DFT results

Task: estimate the revPBE0 result for SrCaRuH6 (F-43m).
Answer: calculated band gap E<sub>g</sub> 4.60 eV

Task: estimate the PBEsol result for CsNa<sub>2</sub>AsO<sub>4</sub> (I-42m).
Answer: wavenumber of the lowest-lying optical phonon at the Brillouin zone centre (negative if imaginary) 88.23 cm-1, average high-frequency dielectric constant 2.809, isotropically averaged refractive index n(λ → ∞) 1.676 and birefringence (n<sub>e</sub> − n<sub>o</sub>) 0.009

Task: estimate the r²SCAN+D3(BJ) result for C8H8BrNO2 (P21) (at 2 GPa).
Answer: atomic volume 9.2 Å³/atom
As measured, C8H8BrNO2 (P21) at ambient pressure has a volume of 10.97 Å³/atom (296 K, diffraction).

Q: What does BEEF-vdW give for ZnPb<sub>3</sub>S<sub>4</sub> (R-3m)?
A: The calculated band gap E<sub>g</sub> is 0.39 eV.